Computed values

With AM05, we obtain for Al3Co2 in P-3m1 a volume of 13.4 Å³/atom.
With r2SCAN, we obtain for Ta5Fe in P4/mmm (-1.2% biaxial strain in the (100) plane) a volume of 16.7 Å³/atom.
When HgTe (F-43m) at ambient pressure is measured, the volume is 33.85 Å³/atom (diffraction). With Stillinger-Weber (force field), we obtain for mercuric telluride (HgTe) in F-43m (pressurized to 2 GPa) a volume of 32.2 Å³/atom.
Calculations on BaMgGa3 in I-4m2 with HISS yield a volume of 23.6 Å³/atom.
With r2SCAN+SOC, we obtain for MgV4GaC2 in P-6m2 a volume of 12.5 Å³/atom.
Calculations on In5Al2GaN8 in Cm with r2SCAN yield a volume of 13.6 Å³/atom.
Calculations on Sn2Ge2STe3 in R3m with PBEsol yield a volume of 26.8 Å³/atom.
With PET-OMAD-S (machine-learned potential), we obtain for InAlPAs in Pmm2 (under biaxial strain of +3% in the (001) plane) a volume of 24.6 Å³/atom.